Computed values

Crystal, Symmetry, System, Functional, Result, experiment
orthorhombic IrGaAl₄ intermetallic, "Fddd, orthorhombic", "substitutional iron on the iridium site (Fe_Ir), 1 in 4", DFT (r2SCAN), lattice constant a 8.410 Å; lattice constant b 8.423 Å; lattice constant c 11.68 Å; mean distance from the doped site to its 8 nearest neighbours 2.418 Å; change in volume per atom -1.275 %, -
trigonal yttrium scandium aluminum nitride (YSc₄AlN₆), "P3m1, trigonal", "substitutional tin on the scandium site (Sn_Sc) (site 3 of 4), 25% Sn", DFT (r2SCAN), lattice constant a 3.180 Å; lattice constant c 15.74 Å; mean distance from the doped site to its 6 nearest neighbours 2.209 Å; change in volume per atom 0.908 %, -
L21 Co₂FeGe, -, -, DFT (PBEsol), lattice constant a 5.647 Å; density 9.086 g/cm³; mean distance to the nearest neighbour 2.445 Å; mean distance from Ge to its 8 nearest neighbours 2.445 Å, a = 5.738 Å
orthorhombic La₂Au₃Cu intermetallic, "Pmm2, orthorhombic", -, DFT (r2SCAN), lattice constant a 3.806 Å; lattice constant b 4.568 Å; lattice constant c 8.116 Å, -